Crystal  Symmetry  System  Method  Compression modulus [GPa]  measured
B2 ZrRu  Pm-3m  -  SevenNet-0 (machine-learned potential)  184  -
WTiCSi  Pmm2  -  PET-OMat-S (machine-learned potential)  191  -
BeHgZnTe3  P3m1  -  GGA-PBE  43  -
3R-CuAlO2  -  -  GGA-PBEsol  182  bulk modulus 200 GPa (high-pressure X-ray diffraction)
B2AsN  P-4m2  -  GGA-PBEsol  206  -
Pb2CdSTe2  P-3m1  -  GGA-PBEsol  53  -
VGeSi  P4/nmm  -  r²SCAN  160  -
diamond cubic Si  Fd-3m  -  GGA-PBEsol  94  bulk modulus 98 GPa (diamond)
PtAlCu2  I-4m2  -  EAM (force field)  128  -
ZnO  F-43m  -  GGA-PBEsol  145  ZnO (wurtzite, P63mc): bulk modulus 142.4 GPa
ScInAlN3  P3m1  uniaxial strain ∥ [0001]: +2%  GGA-PBEsol  201  -
BeZnSeTe  P3m1  -  PET-OMat-S+D3(BJ) (machine-learned potential)  62  -